With SevenNet-0 (machine-learned potential), we obtain for a (110)-oriented surface of Mn-Fe compound MnFe (P4/mmm, No. 123) (slab thickness = 6.9 Å) a surface energy γ of 1.7 J/m^2.
With PBE+D3(BJ)+SOC, we obtain for the (10-10) surface of wurtzite AlAs (P63mc) (3.5 Å film) a calculated band-gap energy of 2.5 eV. When bulk AlAs (cubic, F-43m) is measured, the band gap is 2.16 eV (indirect).
With DFT (PBE), we obtain for neutral antisite As on the P sublattice (As(P)) in CuPt-ordered InP0.5As0.5 (supercell of 28 atoms) a calculated HOMO-LUMO energy gap ΔEHL of 0.000 eV.
With DFT-LDA, we obtain for a Cd atom occupying an In lattice site (Cd(In)) in ordered In0.5Ga0.5S (R3m, No. 160) (1 of 7 replaced) a calculated maximum gap around the Fermi energy of 0.493 eV and a calculated HOMO-LUMO energy gap ΔEHL of 0.000 eV.
Calculations on alpha-MgCl2 with PBE+D3(BJ) yield a unit-cell edge length a of 3.616 Å and a c-axis length of 17.56 Å. In the lab, it shows a = 3.632, c = 17.795 Å (chloromagnesite, 298 K, X-ray diffraction).
Calculations on ordered TaAs0.5P0.5 (P-6m2, No. 187) with DFT (PBE) yield a unit-cell edge length a of 3.366 Å, a c-axis length of 6.832 Å, a density of 11.59 g/cc, a mean nearest-neighbour (NN) spacing of 2.563 Å and a minimum interatomic distance of 2.539 Å.
With DFT-LDA, we obtain for ferroelectric LiTaO3 an atomic volume of 10 Å³ per atom. In experiments on LiTaO3 (R3c), the volume is 10.57 Å³/atom (293 K, diffraction).
Calculations on ZrSnN2Cl2 (C2/m, No. 12) with PBE+D3(BJ) yield an average spacing between neighboring layers of 9.416 Å.